ordered Hf0.25Zr0.5Ti0.25N in Cmmm, #65 by HISS -> volume per atom 11.2 A^3/atom
AgInS2 (silver indium sulfide) in C2/m, #12 by DFT-r2SCAN -> volume per atom 24.0 A^3/atom; vs experiment: AgInS2 (R-3m): volume 19.76 Å³/atom (diffraction)
NaCdP in P63/mmc by DFT (LDA) -> volume per atom 21.0 A^3/atom
CsYIn2Br5Cl in P1, #1 by DFT-PBEsol -> volume per atom 38.7 A^3/atom